Experiment gives unstrained Ir (Fm-3m) a volume of 14.15 Å³/atom (diffraction). Within PET-OMAD-S (machine-learned potential), fcc iridium (space group Fm3̄m, cubic) (-1.5% [111] uniaxial strain) is found to have a volume per atom of 13.9 Å3/atom.